| formula | space group | case | theory | remark | result | experiment |
|---|---|---|---|---|---|---|
| Ca$_3$Ir$_2$B | C2/c | (110) surface plane, 12.2 Å slab | r2SCAN+SOC | - | work function 2.93 eV | - |
| SrTe | P6$_3$/mmc | (11$\bar{2}$0) surface plane, 11.5 Å slab | sX-LDA | - | electron affinity 2.86 eV | SrTe (Fm-3m): electron affinity = 2.4 eV (temperature dependence of conductivity and thermionic emission) |
| Mg2CrRh5B2 | P4/mbm | C substituting for B, 1 in 8 | MACE-MPA-0 (machine-learned potential) | not the ground state | substitution energy 1.83 eV | - |
| La$_2$Y$_3$Pd$_2$ | P$\bar{1}$ | - | GGA-PBEsol | - | volume 27.0 Å³ per atom | - |
| La6SiP2Se3 | C2/m | - | r2SCAN+rVV10 | - | density of states within about 0.4 eV of the Fermi level 0.336 states/eV per atom | - |
| FeCo$_4$Ni$_4$ | I4/mmm | - | PET-OMat-S (machine-learned potential) | without LO-TO splitting | highest zone-center phonon 268 cm⁻¹ | - |
| stannite Cu$_2$HgGeTe$_4$ | - | (100) surface plane, 9.2 Å slab | GGA-PBEsol | - | electron affinity 4.74 eV | - |
| Hf$_2$ZrN | Pnna | neutral zirconium interstitial, simulation box of 32 atoms | HSE12s | - | density of states within about 0.4 eV of the Fermi level 0.434 states/eV per atom | - |
| YZrGe | P4/nmm | (100) surface plane, 12.4 Å slab | r2SCAN+SOC | doubtful: it includes the strain energy of another functional's geometry | surface energy 1.58 J/m² | - |
| Ni3AgSn2Bi | Cm | - | GGA-PBEsol | - | bulk modulus 112 GPa | - |
| Pt$_4$Cu | R$\bar{3}$m | - | GGA-PBEsol | - | lowest optical phonon at the zone centre (negative if imaginary) 40.12 cm⁻¹ | - |
| tetragonal Ta$_5$Si$_3$ | - | substitutional iron on the tantalum site (site 3 of 3), with 10% iron | DFT-LDA | - | density of states within about 0.4 eV of the Fermi level 0.491 states/eV per atom; spin polarisation near the Fermi level -10.35 %; net spin moment of the cell 2.264 μB; largest spin moment on one atom 1.986 μB | - |
| Cu$_3$TaSSe$_3$ | R3m | - | r²SCAN | - | volume 22.3 Å³ per atom | - |
| WSn$_3$S$_4$Se$_4$ | R3m | substitutional chlorine on the sulfur site (next to 3 Sn), site fraction 1/8 | r2SCAN+SOC | doubtful: the average over energy may be far from the value at the Fermi level itself, and can even change the other way | density of states within about 0.4 eV of the Fermi level 0.327 states/eV per atom | - |
| NaLiBe2P2 | P-3m1 | Au substituting for Be, 1 in 8 | r²SCAN | doubtful | substitution energy 1.37 eV | - |
| VTeSe$_4$ | C2/m | isolated sheet, thickness of 3 layers | rVV10 | - | cleavage energy 0.42 J/m² | - |
| IrCoGe$_2$ | Fm$\bar{3}$m | (110) surface plane, 4.2 Å slab | DFT-LDA | - | work function 5.14 eV | - |
| MnIr$_3$ | I4/mmm | neutral iridium vacancy (site 2 of 2), simulation box of 32 atoms | PBEsol+DMFT | - | largest lasting moment of a d shell in the paramagnet 2.989 μB; largest instantaneous moment of a d shell 3.320 μB | - |
| Cu3NiTe2Se2 | Cmm2 | - | revTPSS | doubtful: it includes the strain energy of another functional's geometry | energy of mixing from Cu3NiTe4 and Cu3NiSe4 in the P-43m structure -7.543 meV/atom | - |
| AuCu2Zn | Pmmm | (110) surface, 13.1 Å film | PET-OMat-S (machine-learned potential) | - | surface energy 0.98 J/m² | - |
| Pt$_4$AgPdGe$_2$ | Cm | - | GGA-PBEsol | - | volume 15.2 Å³ per atom | - |
| CaMgPt$_2$Al | - | slab cut parallel to the (100) plane, ≈10-Å-thick layer | HSE | - | computed band gap 0.00 eV | - |
| Y3NiZn2Al3 | P-62m | (10-10) surface, 18.0 Å film | BLYP | - | density of states within about 0.2 eV of the Fermi level 0.756 states/eV per atom | - |
| AuAgIn | I4mm | (110) surface plane, 10.1 Å slab | HISS+SOC | - | work function 4.56 eV | - |